Simulation summary

[r2SCAN meta-GGA] Hf₃Se (Cmcm): volume = 19.9 Å³/atom
[r2SCAN meta-GGA] Li3LaPd2 (C2/m), (001) surface: work function = 2.72 eV
[r2SCAN meta-GGA] YMnSi (Pnma): volume = 19.2 Å³/atom
[HSE06 hybrid DFT] Ba₂VO₄ (P2₁/c): calculated band gap = 2.57 eV
[GGA-PBEsol] rock-salt titanium carbide (Fm-3m): density = 5.03 g/cm³, energy above competing phases = -43 meV/atom, states at Fermi level = 0.14 per eV per atom [experiment: density 4.9 g/cm³ (cubic)]
[r2SCAN meta-GGA] Ca₃Pd₆Sb₅ (Pmmn): bulk modulus = 81 GPa
[r2SCAN meta-GGA] Nd₆OsTe₂ (10-10) (P-62m): work function = 2.84 eV
[GGA-PBEsol] CsW2O6 (Fd-3m): density = 7.20 g/cm³, energy above competing phases = 33 meV/atom, states at Fermi level = 0.68 per eV per atom
[r2SCAN meta-GGA] Ag₂Ga₂TeS₃ (0 0 1) (C2): surface energy = 0.36 J/m2
[optB86b-vdW] Tl₂SiS₃ (P-1): magnetic moment = 0.00 μB/atom
[r²SCAN+rVV10] MgGa₂SiN₄ (Pmn2₁): volume = 10.9 Å³/atom
[r2SCAN meta-GGA] MoNi₄ (I4/m): volume = 11.3 Å³/atom [experiment: volume 11.66 Å³/atom (diffraction)]